DFT results

Q: What does DFT-LDA give for monoclinic Mg₄Se₃Te [Cm, No. 8] (under uniaxial strain of -1% in the [010] direction)?
A: The mean atomic volume is 27.5 Å^3/atom.

Task: estimate the PET-OMat-S (machine-learned potential) result for chalcostibite CuSbS₂ [Pnma, No. 62] (at a pressure of 8 GPa).
Answer: mean atomic volume 18.9 Å^3/atom
Experimentally, CuSbS2 (Pnma) at ambient pressure has a volume of 20.70 Å³/atom (diffraction).